compound & symmetry & system & functional & volume [Å³/atom] & observed \\
\hline
Ti2AsTe2 & R-3m & - & r²SCAN+rVV10 & 23.0 & - \\
MgTe0.244Se0.756 & F-43m & random alloy & r²SCAN+rVV10 & 27.7 & - \\
MnNi0.5Pd0.5 & #123 & randomly mixed alloy & r²SCAN & 13.4 & - \\
Ba6Sr2Mg & #12 & - & r²SCAN & 59.4 & - \\
BeGeN2 & #33 & - & r²SCAN & 9.2 & - \\
Zr0.5Ti0.5S3 & #11 & randomly mixed alloy & r²SCAN+rVV10 & 19.8 & - \\
MgV4O10 & #2 & - & r²SCAN+U & 12.1 & - \\
ScGeTe4 & #36 & - & r²SCAN+rVV10 & 29.7 & - \\
Ba2ScO4 & #139 & - & r²SCAN & 16.6 & - \\
AgGaSe0.75S1.25 & #122 & randomly mixed alloy & r²SCAN & 22.7 & - \\
GdAl0.125Sc0.875O3 & Pnma & random alloy & r²SCAN & 12.3 & - \\
tin(II) iodide & #186 & - & r²SCAN+rVV10 & 40.7 & - \\
CdSe0.1Te0.9 & P63mc & random alloy & r²SCAN+rVV10 & 34.0 & - \\
CoMnTe2 & #115 & - & r²SCAN+rVV10 & 25.4 & - \\
GaAlS3 & Cmc21 & - & r²SCAN+rVV10 & 19.6 & - \\
Mg3Ta6O11 & #164 & - & r²SCAN & 11.8 & - \\
Mo2Ni9Zn & #123 & - & r²SCAN & 11.4 & - \\
YS0.5N0.5 & #225 & randomly mixed alloy & r²SCAN & 17.9 & - \\
Cs2PuAs2O6 & C2/m & - & r²SCAN+rVV10 & 20.5 & - \\
calcium bromide iodide & #11 & - & r²SCAN+rVV10 & 37.1 & - \\
Sc1.792Lu0.208O3 & Ia-3 & random alloy & r²SCAN & 12.1 & - \\
GaAs0.375P0.625 & #186 & randomly mixed alloy & r²SCAN & 21.1 & - \\
Ta2CTeSe & P3m1 & - & r²SCAN+rVV10 & 18.4 & - \\
Cs2LiAlP2 & #72 & - & r²SCAN+rVV10 & 26.6 & - \\
tantalum pentoxide & #5 & - & r²SCAN & 11.2 & Ta2O5 (Pmmm): volume = 12.73 Å³/atom (diffraction) \\
Nb0.5Ta1.5GaC & #194 & randomly mixed alloy & r²SCAN & 14.2 & - \\
Ni0.233Ru0.767Al & Pm-3m & random alloy & r²SCAN & 12.9 & - \\
BaCu3O4 & #65 & - & r²SCAN & 14.9 & volume = 14.80 Å³/atom (diffraction) \\
Hf3TiN4 & R-3m & - & r²SCAN & 11.1 & - \\
Ca5Ga6O14 & Cmc21 & - & r²SCAN & 13.6 & - \\
Cu2MgSiSe2.5S1.5 & #31 & randomly mixed alloy & r²SCAN & 20.6 & - \\
MgZn3Se4 & #215 & - & r²SCAN & 23.6 & - \\